[MS2] cubic NbO (#221), +1% uniaxial strain along [111]: volume = 12.5 Å³/atom; vs experiment: unstrained NbO (Pm-3m): volume 12.44 Å³/atom (diffraction)
[HISS] cubic TlNiRhCd (#216): lowest optical phonon at the zone centre (negative if imaginary) = 118.8 cm⁻¹